| compound | space group | system | functional | remark | result | expt. |
|---|---|---|---|---|---|---|
| RuTa3 | Pm-3n | substitutional Zr impurity at the Ta site, 1 of 24 replaced | DFT-PBEsol | - | density of states within about 0.4 eV of the Fermi level 0.645 states/eV per atom | - |
| (010) AgW3 surface | Immm | t_film = 6.6 Å | DFT (r2SCAN) | - | density of states within about 0.2 eV of the Fermi level 0.922 states/eV per atom | - |
| Sn2Zn2Ag4S2Te5I | P1 | distant pair | MACE-MPA-0 (machine-learned potential) | - | interaction energy of the pair (negative for attraction) 0.011 eV | - |
| InScYN3 | P2/m | substitutional O impurity at the N site (next to 3 In, 1 Sc and 2 Y), 1 of 12 replaced | hybrid DFT (HSE06) | - | substitution energy -2.37 eV | - |
| BaAg2GaSn | P4/nmm | Mg substituting for Sn, 12.5% Mg | DFT (r2SCAN) | - | lattice constant a 4.768 Å; lattice constant c 11.00 Å; mean distance from the doped site to its 4 nearest neighbours 2.903 Å; change in volume per atom -0.622 % | - |
| GaTi2N MAX phase | - | substitutional Nb impurity at the Ga site, 1 of 8 replaced | optPBE-vdW | - | density of states within about 0.4 eV of the Fermi level 0.519 states/eV per atom | - |
| ScCaSe2 | R-3m | - | DFT (r2SCAN) | - | density of states within about 0.2 eV of the Fermi level 0.487 states/eV per atom; mean Fermi velocity 4.636 10⁵ m/s | - |
| SnCdRb2Cl6 | R-3 | - | DFT (r2SCAN) | - | mean electron effective mass 0.39 electron masses | - |
| In6P5As | Pmm2 | - | AM05 | - | calculated widest gap near the Fermi level 0.489 eV; calculated gap between filled and empty levels 0.489 eV | - |
| Ca2CdSb2 | Pnma | (010) surface, 4.6 Å film | hybrid DFT (HSE06) | doubtful: it includes the strain energy of another functional's geometry | surface energy 0.69 J/m² | - |
| HgSn2MgTe4 | P2/m | - | SCAN | - | density of states within about 0.4 eV of the Fermi level 0.303 states/eV per atom | - |
| (10-10) PbZnYb surface | P63mc | t_film = 4.1 Å | DFT (r2SCAN) | - | surface energy 0.93 J/m² | - |
| RhBiBr6 | C2 | freestanding sheet, layer number N = 1 | TM | - | mean electron effective mass 3.19 electron masses | - |
| Zr4SeS7 | R3m | - | GFN1-xTB (tight binding) | - | bulk modulus 26 GPa | - |
| (110) AlMoNbTi surface | P4mm | t_film = 4.6 Å | hybrid DFT (HSE06) | - | density of states within about 0.2 eV of the Fermi level 0.741 states/eV per atom | - |
| Cu2HfSc3 | P4mm | - | DFT-PBEsol | - | transverse speed of sound in a polycrystal 2.444 km/s; elastic Debye temperature 306.2 K | - |
| VNb2Ta3C6 | C2/m | neutral Nb monovacancy, 36-site supercell | rev-vdW-DF2 | - | density of states within about 0.4 eV of the Fermi level 0.348 states/eV per atom | - |
| (010) CaHOF surface | Pmn21 | t_film = 11.1 Å | rVV10 | - | electron affinity 2.12 eV | - |
| chalcopyrite MgGeAs2 | - | substitutional Cu impurity at the Ge site, 1 of 10 replaced | hybrid DFT (HSE06) | doubtful: it includes the strain energy of another functional's geometry | substitution energy 2.80 eV | - |
| AgNCO | Cmcm | substitutional Cu impurity at the Ag site, 25% Cu doping | PBEsol+D3 | - | calculated widest gap near the Fermi level 2.038 eV; calculated gap between filled and empty levels 2.038 eV | undoped AgNCO (Cmcm): optical gap = 4.0 eV (optical) |
| (100) MgCs2I4 surface | I4/mmm | t_film = 5.8 Å | DFT (r2SCAN) | - | electron affinity 1.92 eV | - |
| In4Au2TiZr | Cmmm | - | SOGGA | - | density of states within about 0.4 eV of the Fermi level 0.471 states/eV per atom; energy of mixing from TiAuIn2 and ZrAuIn2 in the P4/mmm structure 5.489 meV/atom | - |
| Zn3La3Mg6AsP8 | P321 | distant pair | optB88-vdW | doubtful: it includes the strain energy of another functional's geometry | interaction energy of the pair (negative for attraction) -0.004 eV | - |
| C40 CrSi2 | P6222 | substitutional Ru impurity at the Si site, 1 of 18 replaced | DFT (r2SCAN) | - | lattice constant a 4.413 Å; lattice constant c 6.284 Å; mean distance from the doped site to its 10 nearest neighbours 2.531 Å; change in volume per atom 1.653 % | - |